1. Ca3Ru4Si4 (#217), Ru-99 Moessbauer spectrometry: DFT (r2SCAN) isomer shift against Ru metal (Ru) -0.26 mm/s, quadrupole coupling (Ru) -0.41 mm/s, field gradient Vzz (Ru) -5.34 ×10²¹ V/m², field gradient's asymmetry (Ru) 0.00
2. AsPO4 (P21/m): r2SCAN+rVV10 volume 12.6 Å³ per atom [lab value: AsPO4 (Pnma): volume 12.71 Å³/atom (diffraction)]
3. CaO3Sn (#15): r2SCAN shifted to the HSE06 gap onset of direct absorption at 1 per μm 4.22 eV, theoretical onset above band gap 0.22 eV, onset of direct absorption at 10 per μm 4.89 eV, direct absorption at 589 nm 0.00 per μm, efficiency of an ideal solar cell 0.5 μm thick by direct absorption 0.0 %
4. ClI7Pu3 (#156): r2SCAN+rVV10 magnetisation 0.40 T, spin polarisation at Fermi level 100 %
5. Ag6InMg (#38): DFT (r2SCAN) bulk modulus 91 GPa
6. O4PoSe (#46): DFT (r2SCAN) mean electron effective mass 0.47 electron masses
7. La2NpRb3Te6 (#12): r2SCAN+rVV10 nearest neighbours (Np–Te) 3.19 Å, nearest neighbours (La–Te) 3.24 Å, nearest neighbours (Rb–Te) 3.63 Å
8. Nb3Zn8Zr (#156): DFT (r2SCAN) states at the Fermi level per eV per atom of its element (Zr 4d) 1.12, states at the Fermi level per eV per atom of its element (Nb 4d) 1.05, states at the Fermi level per eV per atom of its element (Zn 3d) 0.014